With PBEsol, we obtain for Al₂MgO₄ (space group Fd-3m) (on the lattice of MgGa2O4) a calculated lowest direct bandgap of 4.391 eV.
Calculations on Al₂O₆SnSr (space group I-42m) with LDA yield a calculated lowest direct bandgap of 1.026 eV.
Calculations on cinnabar-type HgSe (space group P3₁21) (+4.5% biaxial strain in the (10-10) plane) with HSE06@PBE yield a calculated lowest direct bandgap of 1.258 eV. Experiment gives unstrained HgSe (F-43m) a band gap of 0.0 eV (zero-gap material).
With PBE, we obtain for a 2D sheet of HfS₄Sn (on the lattice of TiSnS4) a calculated lowest direct bandgap of 1.073 eV.
Calculations on Pb2SSe (space group R-3m) with B3LYP yield a calculated lowest direct bandgap of 1.458 eV. Measurements on PbS0.5Se0.5 (alloy, Fm-3m) find a band gap of 0.33 eV (300 K).
With PBEsol, we obtain for wurtzite AlSb (+4.5% shear strain between [1-100] and [0001]) a calculated lowest direct bandgap of 0.878 eV. When unstrained AlSb (zincblende, F-43m) is measured, the smallest direct gap is 2.39 eV (0 K).
With HSE06@PBE, we obtain for LiPS3 (space group C2/m) a calculated lowest direct bandgap of 3.178 eV.
Calculations on As₂S₆Ti (space group Fdd2) (on the lattice of TiP2S6) with PBEsol yield a calculated lowest direct bandgap of 1.167 eV.
Calculations on HfMgO₆SiZn (space group R3) with LDA yield a calculated lowest direct bandgap of 3.949 eV.
With TPSS, we obtain for AuN₂Ta (space group R-3m) a calculated lowest direct bandgap of 0.386 eV.
Calculations on ordered Ta₁.₅Nb₀.₅O₅ (space group Pm) (+3.6% biaxial strain in the (001) plane) with PBE0@PBE yield a calculated lowest direct bandgap of 5.340 eV.
With GW (G0W0@PBEsol), we obtain for marcasite-type As₂Ru (space group Pnnm) (+3% biaxial strain in the (001) plane) a calculated lowest direct bandgap of 0.954 eV.
With HSE06@PBE, we obtain for SnGeSi2O8 (space group P1) (+0.75% uniaxial strain along [001]) a calculated lowest direct bandgap of 5.365 eV.
Calculations on a 2D sheet of CrMoO₆ (+1% biaxial strain in its plane) with HSE06 yield a calculated lowest direct bandgap of 2.822 eV.
Calculations on ScInO3 (space group Cm) with PBE yield a calculated lowest direct bandgap of 2.338 eV.
With GW (G0W0@PBE), we obtain for ordered Ga₀.₅Al₀.₅As (space group P3m1) a calculated lowest direct bandgap of 1.307 eV.
With HSE06@PBE, we obtain for MoSSe (space group P-6m2) (+1.8% shear strain between [1-100] and [11-20]) a calculated lowest direct bandgap of 1.480 eV.
With PBE0@PBE, we obtain for PtS₄Sn (space group C2/m) (-2% biaxial strain in the (100) plane) a calculated lowest direct bandgap of 2.722 eV.
With GW (G0W0@PBEsol), we obtain for 4H-CSi (space group P6₃mc) (at 2 GPa) a calculated lowest direct bandgap of 4.293 eV. Experimentally, CSi (3C, F-43m) at ambient pressure has a smallest direct gap of 6.0 eV (298 K).
Calculations on HfO₆Pb₂Sn (space group P4/mmm) (at 5 GPa) with LDA yield a calculated lowest direct bandgap of 2.437 eV.
Calculations on CO₂Ti₂ (space group I-4m2) (at 12 GPa) with GW (G0W0@PBE) yield a calculated lowest direct bandgap of 1.276 eV.
Calculations on O₃PbTi (space group R3m) with PBEsol0 yield a calculated lowest direct bandgap of 4.110 eV.
With PBE, we obtain for CuBiO2 (space group P3m1) a calculated lowest direct bandgap of 0.942 eV.
With HSE03, we obtain for Ge₂S₅Sc₂ (space group P-3m1) a calculated lowest direct bandgap of 1.236 eV.
Calculations on ordered In₀.₇₅Ga₀.₂₅P (space group Pmm2) (+3% biaxial strain in the (001) plane) with r2SCAN yield a calculated lowest direct bandgap of 0.975 eV. Measurements on In0.75Ga0.25P (P63mc) find a band gap of 1.6 eV (nanostructure, 10 K, photoluminescence assigned to band-to-band emission).
With GW (G0W0@LDA), we obtain for AsI₄Li (space group C2/m) a calculated lowest direct bandgap of 2.605 eV.
With GW (G0W0@PBE), we obtain for ordered AlP₀.₅As₀.₅ (space group P3m1) (+1% biaxial strain in the (0001) plane) a calculated lowest direct bandgap of 2.411 eV.
With PBEsol, we obtain for Fe₂O₆RuTi (space group R3) (remark: doubtful: the gap is so narrow that the bands may be crossed or inverted) a calculated lowest direct bandgap of 0.176 eV.
Calculations on O₉Pb₃Ti₂Zr (space group Cmmm) (at 3 GPa) with r2SCAN yield a calculated lowest direct bandgap of 2.499 eV.
Calculations on ordered Ge₀.₅Si₂.₅N₄ (space group Pm) (+0.8% biaxial strain in the (010) plane) with LDA yield a calculated lowest direct bandgap of 4.155 eV.
Calculations on defect chalcopyrite Ga₂S₄Zn with GLLB-SC yield a calculated lowest direct bandgap of 4.029 eV.
Calculations on ordered Zr₀.₇₅Ti₀.₂₅Se₂ (space group P-43m) with HSEsol yield a calculated lowest direct bandgap of 1.067 eV.